Simulation summary

Task: estimate the DFT-PBE result for a free-standing 2D crystal of SnSTe (lattice fixed to that of WSTe) (remark: doubtful).
Answer: E_vac − E_F 4.80 eV

Q: What does DFT-r2SCAN give for Bi6GaIn5 (P-4m2, #115) (remark: doubtful)?
A: The N(E) within ~0.4 eV of E_F is 0.238 states/eV per atom.

Q: What does WC give for SbZn3 (Pm-3m, #221)?
A: The N(E) within ~0.2 eV of E_F is 0.333 states/eV per atom and the ⟨v_F⟩ is 12.04 10⁵ m/s.

Q: What does LAK give for PbSb2O6-type SrSb2O6 (biaxially strained by -3.6% in the (0001) plane)?
A: The computed E_g^dir is 4.601 eV.

Task: estimate the DFT-PBE result for a free-standing 2D crystal of Ga2Se2Te (remark: without LO-TO splitting).
Answer: highest-frequency Γ mode without LO–TO splitting 237 cm⁻¹

Task: estimate the DFT-PBE result for HgCdMg2Te4 (Cm, #8).
Answer: CBM effective mass 0.10 mₑ

Task: estimate the DFT-PBEsol result for ZnSiN2 (R3m).
Answer: computed energy band gap 0.69 eV

Q: What does SevenNet-l3i5 (machine-learned potential) give for Zr2PbBaO6 (Cm, #8) (remark: without LO-TO splitting)?
A: The highest-frequency Γ mode without LO–TO splitting is 680 cm⁻¹.

Q: What does DFT-PBEsol give for CoCdF4 (Cmmm, #65)?
A: The compression modulus is 102 GPa.

Q: What does DFT-PBEsol give for SnTiBa2O6 (Amm2, #38) (uniaxial strain ∥ [001]: +2.4%, transverse dimensions constant) (remark: doubtful)?
A: The directional harmonic mean hole mass ⟨1/m_h*⟩⁻¹ is 1.108 mₑ.

Task: estimate the DFT (LDA) result for Al4Se3S (P3m1).
Answer: cell volume per atom 23.2 Å3/atom

Q: What does r2SCAN+rVV10 give for 1T-NbTe2 (P-3m1)?
A: The cell volume per atom is 27.2 Å3/atom.
In experiments on NbTe2 (C2/m), the volume is 26.20 Å³/atom (diffraction).

Q: What does GFN1-xTB (tight binding) give for 2H-Si0.5Ge0.5?
A: The lowest zone-center optical phonon frequency (negative if imaginary) is 62.24 cm⁻¹.

Q: What does DFT-PBEsol give for WK2O4 (Fd-3m, #227) (remark: doubtful: it includes the strain energy of another functional's geometry)?
A: The formation energy per atom is -2.18 eV atom⁻¹.
As measured, WK2O4 (monoclinic, C2/m) has a formation enthalpy of -1581.6 kJ/mol (298 K).

Q: What does LDA+SOC give for Pb7Sn5Si4 (P3m1, #156)?
A: The N(E) within ~0.4 eV of E_F is 0.289 states/eV per atom.

Task: estimate the MACE-MPA-0 (machine-learned potential) result for Nb4Zr2C3N3 (P3m1, #156) (remark: without LO-TO splitting).
Answer: highest-frequency Γ mode without LO–TO splitting 628 cm⁻¹

Task: estimate the PET-OMat-S (machine-learned potential) result for TaRu2Ag (Fm-3m).
Answer: formation energy per atom 0.13 eV atom⁻¹

Q: What does DFT-PBEsol give for W2Si3C5 (R3m, #160) (under uniaxial strain of +1% in the [0001] direction)?
A: The average Poisson strain is -0.246 %.

Task: estimate the DFT-PBEsol result for SnGe2O6 (C222) (on the lattice of Ti2SnO6).
Answer: compression modulus 56 GPa

Q: What does rev-vdW-DF2 give for P2SiWO8 (Pm, #6)?
A: The formation energy per atom is -1.90 eV atom⁻¹.

Q: What does DFT-PBE give for HfTiO4 (Cm) (+1% biaxial strain in the (010) plane)?
A: The cell volume per atom is 13.8 Å3/atom.

Q: What does DFT-PBEsol give for Mg4GeSnO8 (P2/m)?
A: The formation energy per atom is -2.37 eV atom⁻¹.

Q: What does r2SCAN+rVV10 give for Ag2TlI3 (Cmcm, #63) (remark: doubtful: it includes the strain energy of another functional's geometry)?
A: The formation energy per atom is -0.58 eV atom⁻¹.

Q: What does PET-MAD-S 1.6 (machine-learned potential) give for galena (PbS) (Fm-3m) (started as R3m)?
A: The cell volume per atom is 26.8 Å3/atom.
Measurements on PbS (Fm-3m) find a volume of 26.06 Å³/atom (250 K, diffraction).

Task: estimate the HSE06@PBE result for Mo2W2S3Se5 (P3m1, #156).
Answer: computed energy band gap 1.04 eV

Task: estimate the DFT (LDA) result for ordered HfS0.5Se1.5 (P3m1, #156).
Answer: formation energy per atom -1.43 eV atom⁻¹

Task: estimate the DFT-PBE result for NaGe2N3 (Cmc21, #36) (under uniaxial strain of -1.5% in the [010] direction).
Answer: static dielectric constant 9.9

Task: estimate the DFT-PBE result for La2NP (R-3m, #166) (biaxially strained by -1% in the (0001) plane).
Answer: strain perpendicular to the (0001) plane 0.771 %

Task: estimate the DFT-PBEsol result for Ba2SbVO6 (Pm, #6).
Answer: formation energy per atom -2.30 eV atom⁻¹

Task: estimate the DFT-PBEsol result for HfN (P63/mmc, #194).
Answer: cell volume per atom 11.4 Å3/atom
Measurements on HfN (Fm-3m) find a volume of 11.53 Å³/atom (diffraction).

Q: What does SevenNet-l3i5 (machine-learned potential) give for Sr2HfZrN4 (C2/m)?
A: The formation energy per atom is -1.38 eV atom⁻¹.

Task: estimate the DFT-PBE result for Zr2HfSn3O9 (Cmmm, #65).
Answer: directional harmonic mean hole mass ⟨1/m_h*⟩⁻¹ 0.415 mₑ